Simulation summary

Li2ZnOSe (P4/mmm), +2.4% uniaxial strain along [100] by PBE0 (remark: doubtful: the step to a band edge, which was taken from another method's bands, may not hold here) → calculated band gap 1.86 eV
monoclinic InSe (C2/m) by DFT (LDA) → volume 24.7 Å³/atom
B₂AlAs₃ (Imm2, no. 44) by LDA (VWN) → mean electron mass 0.34 m_e
GaFeO₃ (R3̄, no. 148) by WC → largest spin moment on one atom 3.851 μB; vs observed: GaFeO3 (Pna21): ordered moment 3.9 μB (for Fe, Fe1 site)
Lu₆ZnGeC₂ (P4/mmm, no. 123), fixed Lu₆ZnSnC₂ cell by DFT-PBEsol → mean distance to the nearest neighbour 2.530 Å, mean distance from the Ge site to its 12 nearest neighbours 3.329 Å
Ge₂SiP₃, sheet, ε_biax = +3% in plane by PBE+D3(BJ) → electron affinity 4.25 eV
CaCd₂P₂ (P3̄m1, no. 164), fixed CaCd₂As₂ cell by DFT-PBE → mean distance to the nearest neighbour 2.787 Å, mean distance from the P site to its 7 nearest neighbours 2.903 Å
zinc-blende LiBr by RPBE+D3 → volume 24.9 Å³/atom; vs observed: LiBr (Fm-3m): volume 20.81 Å³/atom (diffraction)
Sr₂RuNbO₆ (C2/m, no. 12), uniaxial strain ∥ [010]: +1% by DFT-PBE → density of states within about 0.2 eV of the Fermi level 0.315 states/eV per atom, spin polarisation near the Fermi level -82.15 %, largest spin moment on one atom 0.796 μB
ordered In₀.₇₅Sc₀.₂₅N (Pc, no. 7) by DFT-PBEsol (remark: doubtful) → hole mass (harmonic mean over directions) 0.421 m_e
alpha-Si3N4 (P31c), +0.8% biaxial strain in the (0001) plane by PBE0@PBE → calculated smallest direct gap 6.771 eV; vs observed: unstrained Si3N4 (P31c): optical gap 5.6 eV (powder, diffuse reflectance edge)
B1 AlSb by DFT (LDA) (remark: doubtful: it includes the strain energy of another functional's geometry) → energy relative to the zinc blende structure 152.8 meV/atom
InGa2PAs2 (I-4m2) by MACE-MPA-0 (machine-learned potential) → lowest optical phonon at the zone centre (negative if imaginary) 60.71 cm⁻¹
PtIrCu₂ (R3m, no. 160) by SevenNet-l3i5 (machine-learned potential) → elastic constant C44 50.68 GPa, Poisson's ratio (Hill average) 0.355, longitudinal speed of sound in a polycrystal 4.535 km/s, transverse speed of sound in a polycrystal 2.148 km/s, elastic Debye temperature 299.6 K
TaNbC2 (P4/mmm), at 5 GPa by DFT (r2SCAN) → change in volume -1.480 %
Gd₃FeGaS₇ (P6₃, no. 173) by PBE+U → net moment 0.00 μB/atom
HfTe₂ (P3̄m1, no. 164) by optB88-vdW → lowest optical phonon at the zone centre (negative if imaginary) 96.21 cm⁻¹
cubic BAs, -2.4% biaxial strain parallel to (001) by RPBE → energy relative to the unstrained cell 15.19 meV/atom, mean in-plane stress, positive in tension -7.267 GPa
TiPtSi (F4̄3m, no. 216), -2.4% biaxial strain parallel to (001) by revPBE → volume 17.1 Å³/atom
GaAlO₃ (R3c, no. 161), +1.5% biaxial strain parallel to (101̄0) by PET-OMAD-S (machine-learned potential) → volume 9.3 Å³/atom
ordered In₀.₈₇₅Al₀.₁₂₅N (Pm, no. 6), +0.5% biaxial strain parallel to (001) by GFN1-xTB (tight binding) → volume 16.8 Å³/atom
tetragonal PbTiO₃ by PW91 → volume 14.0 Å³/atom; vs observed: volume 12.68 Å³/atom (298 K, diffraction)
Pb₂ZrTiO₆ (Pmm2, no. 25), +1.6% biaxial strain parallel to (001) by DFT-PBEsol → volume 13.7 Å³/atom
MgZn4S5 (I-4m2) by MACE-MPA-0 (machine-learned potential) → elastic constant C44 39.17 GPa, Poisson's ratio (Hill average) 0.321, longitudinal speed of sound in a polycrystal 5.416 km/s, transverse speed of sound in a polycrystal 2.781 km/s, elastic Debye temperature 337.4 K